Calculated properties

With LDA, we obtain for a sheet of SiSe (Cmc21) (2 layers) an average electron effective mass of 0.41 m_e. With PBEsol, we obtain for a (100) slab of CrRh3 (I4/mmm) (film thickness 5.6 Å) a work function Φ of 4.8 eV. With r2SCAN, we obtain for K_La in orthorhombic lanthanum cuprate (substitution level 1/8) an a of 5.318 Å, a b-axis length of 13.20 Å, a cell parameter along the c axis of 5.327 Å, an average nearest-neighbor distance at the 8-coordinate dopant site of 2.788 Å and a relative variation of the volume per atom of -1.870 %. Calculations on a (100) slab of Y4SiAs2Se (I-4m2) (film thickness 8.6 Å) with r2SCAN+D3(BJ) yield a density of states within about 0.2 eV of the Fermi energy of 0.102 states/eV per atom. With MS0, we obtain for the (100) surface of SnS (I4/m) (5.5 Å film) (remark: doubtful: it includes the strain energy of another functional's geometry) a surface energy of 0.1 J/m². Calculations on C substituting for O in Sr2HfCoO6 (I4/mmm) (1 in 18) with HSE06 yield a total spin magnetic moment of the cell of 1 Bohr magnetons and a highest spin moment of any atom of 0.378 Bohr magnetons. Calculations on a (10-11) slab of Ni3Sn2 (R-3m) (film thickness 8.8 Å) with HSE06 yield a density of states within about 0.2 eV of the Fermi energy of 0.449 states/eV per atom. With r2SCAN+SOC, we obtain for a neutral In-on-Y antisite (8-fold site) in Y3ScIn4 (P4/mmm) (32-atom cell, from the pure elements) (remark: doubtful: it includes the strain energy of another functional's geometry) a defect formation enthalpy ΔHf of 1.2 eV. With r2SCAN+rVV10, we obtain for a (001) slab of LiFeSn2O6 (C2/c) (film thickness 5.5 Å) (remark: not the ground state) an IP of 6.7 eV. Calculations on ordered Ag8Si0.5Ge0.5 (C2/m) with optB88-vdW (remark: doubtful: it includes the strain energy of another functional's geometry) yield a heat of formation of 0.1 eV atom⁻¹. Calculations on Rh_Ni in nickel oxide (R-3m) (substitution level 1/14) with DD-RSH-CAM (remark: doubtful) yield a theoretical maximum gap around the Fermi energy of 1.478 eV. As measured, undoped NiO (R-3m) has a band gap of 4.0 eV (powder, O K-edge x-ray emission and absorption). With PBEsol, we obtain for Mn2Sn3O8 (C2/m) a heat of formation of -1.5 eV atom⁻¹. With LDA, we obtain for a sheet of ZrTi3Te8 (R-3m) (3 layers) a cleaving energy of 0.2 J/m². With HSE06, we obtain for the (100) surface of La3Al2Sn2 (Immm) (6.6 Å film) a work function Φ of 3.5 eV. Calculations on a (110) slab of HfMnIrRh (F-43m) (film thickness 6.6 Å) with r2SCAN (remark: doubtful) yield a spin polarization near the Fermi level of 6.60 %. With r2SCAN+SOC, we obtain for Pb substituting for Sn (site 2 of 2) in SnGeO4 (Pmmm) (1 in 6) a substitution energy E_sub of 3.6 eV. With PBEsol, we obtain for TiZrNiSi3 (Pm) a density of states within about 0.4 eV of the Fermi energy of 0.605 states/eV per atom. Calculations on neutral V_Se (next to 1 Cd and 3 Zn) in CdZn2Se2Te (Cm) (36 atoms/cell) with WC yield a theoretical maximum gap around the Fermi energy of 1.256 eV and a theoretical energy gap between occupied and unoccupied states of 1.256 eV. With HSE06, we obtain for neutral V_O (next to 2 Ni and 2 Ti) in NiTi2O5 (Cmcm) (48 atoms/cell) (remark: doubtful) a theoretical maximum gap around the Fermi energy of 1.341 eV. Calculations on La2Ni2O5 (P42/m) with TM (remark: doubtful) yield a hole effective mass mh* harmonically averaged over directions of 7.812 m_e. With PBEsol, we obtain for the (010) surface of Ba3Sc2Bi4 (C2/m) (4.9 Å film) a surface energy of 0.6 J/m². Calculations on a neutral S vacancy in NaAuS (P63/mmc) (24-atom cell) with r2SCAN+D3(BJ) (remark: doubtful) yield a total spin magnetic moment of the cell of 0.001 Bohr magnetons. With r2SCAN+D3(BJ), we obtain for Zr4C2NO (R-3m) a density of states within about 0.4 eV of the Fermi energy of 0.284 states/eV per atom. With r2SCAN, we obtain for Cl_O (next to 1 Cu and 2 Mo) in copper molybdate-III (12.5% Cl doping) (remark: not the ground state) a total spin magnetic moment of the cell of 1 Bohr magnetons and a highest spin moment of any atom of 0.523 Bohr magnetons.